Computed values

formula, space group, system, functional, remark, result, experiment
orthorhombic MnAl6, -, -, PBEsol+DMFT at 600 K with a fixed double counting, -, "percentage of magnetic-ion-derived states at the poorer edge of the DMFT gap E_g, reported as 0 if E_g is zero or set by a wide band 0.00 %", -
TaNiSi, Pnma, -, the RPA on formation and cohesion (on r2SCAN's orbitals), -, RPA atomization energy per atom 6.23 eV per atom; compound formation energy from RPA total energies -0.636 eV per atom, -
Bi2O3, P-421c, (100) surface, r2SCAN+rVV10, -, surface energy σ 0.6 J m-2, -
Ti3Mn2Rh, P4/mmm, -, r²SCAN, -, ΔE_f -0.4 eV per atom, -
CaO2, I4/mmm, -, r²SCAN, -, mean atomic volume 12 Å^3/atom, -
PbSnO4, I-4, -, r²SCAN, -, magnetic moment 0.0 μB/atom, -
Ti3Ge, I-4, (110) surface, r²SCAN, -, work function 3.7 eV, -
SrCa2Ti2O7, I4/mmm, (1 0 1) face, r²SCAN, -, surface energy σ 1.1 J m-2, -
Ba4Ga3Si, Pmm2, nonmagnetic calculation, r²SCAN, -, mean atomic volume 35 Å^3/atom, -
TbRh2Ge2, I4/mmm, (1 0 3) face, r²SCAN, -, surface energy σ 1.3 J m-2, -
Cu3Ni4ZrO12, Im-3, -, r²SCAN, -, crystal density 6.49 g/cc; signed distance to the hull of all other phases (positive above) 52 meV per atom; atomization energy per atom 4.80 eV per atom; DOS at the Fermi level 0.20 per eV per atom, -
LaNi2P2, I4/mmm, -, isotropic Eliashberg theory in PBEsol, -, isotropic Eliashberg T_c 0.0 K, -
CaF2, Fm-3m, -, r²SCAN, -, mean atomic volume 13 Å^3/atom, volume 13.58 Å³/atom (diffraction)
Mg2Ti5C3, R-3m, -, r²SCAN, -, shear modulus G 57 GPa; tensile modulus 147 GPa, -
Sr2La2CoW2O12, R-3m, -, DFT (HSE06), -, bandgap of the HSE06 calculation used as input to G0W0 2.94 eV, -
Ba2CuIrO6, I4/m, element: Ir, PBEsol+U+V, -, average linear-response Hubbard U 4.70 eV; linear-response inter-site V averaged over the ligands 1.28 eV; fraction of d character at the top of the valence band in PBEsol+U+V 16 %, -
LaNb4O6, P4/mmm, (1 0 0) face, r²SCAN, -, surface energy σ 1.4 J m-2, -
Heusler Pd2MnSn, -, -, r²SCAN, -, B_0 141 GPa, -
monoclinic K2TeBr6, -, -, r2SCAN+rVV10, -, crystal density 3.83 g/cc; signed distance to the hull of all other phases (positive above) -52 meV per atom; atomization energy per atom 2.63 eV per atom, -
Ca2SiS4, Pnma, -, derived from diffusion Monte Carlo on cohesion (with LDA's fixed nodes) and from the RPA on formation and cohesion (on r2SCAN's orbitals), -, amount by which the random phase approximation underestimates the cohesive energy 0.32 eV per atom, -
Ni7As, Fm-3m, -, r²SCAN, -, pressure coefficient of the highest zone-center phonon frequency 3.42 cm⁻¹ per GPa; Gruneisen parameter of the highest-frequency Gamma-point phonon 2.30; minimum Grüneisen parameter of zone-center modes above 50 cm⁻¹ 1.40; hydrostatic bulk modulus 205 GPa; maximum phonon frequency ω_max at the Gamma point (no NAC) 306 cm⁻¹, -
BaCo5P3, Cmcm, -, r²SCAN, the magnetic order is undecided, maximum local magnetic moment 1.07 μ_B; μ_0M_s 0.28 T; magnitude of the spin polarisation of the Fermi-level density of states 30 %; energy advantage of parallel spin alignment over the best alternative arrangement 2 meV per magnetic atom, -
BaCo2Al9, P6/mmm, -, r²SCAN, -, magnetic moment 0.0 μB/atom, -
Na6OTe2, P-3m1, -, r2SCAN+rVV10, -, B_0 28 GPa, -
Pt8In, I4/mmm, (3 0 1) face, r²SCAN, -, work function 5.4 eV, -
BaNb2O6, P-31m, nonmagnetic calculation, r²SCAN, -, ΔE_f -3.1 eV per atom, -
La3YO6, Cm, -, r²SCAN, -, ΔE_f -3.7 eV per atom, -
Zr2Be17, R-3m, -, r²SCAN, -, magnetic moment 0.0 μB/atom, -
Na4FeAl3O8, P1, -, HSE, -, computed energy gap 4.9 eV, -
MnFeO(PO4), Pnma, -, HSE, -, computed energy gap 2.1 eV, -
Al(SeH)Se, Pca2_1, -, r²SCAN, -, shear modulus G 10 GPa; tensile modulus 24 GPa, -
Rb2Cu9CdV6O26, Pm, -, r2SCAN+U, -, ΔE_f -1.7 eV per atom, -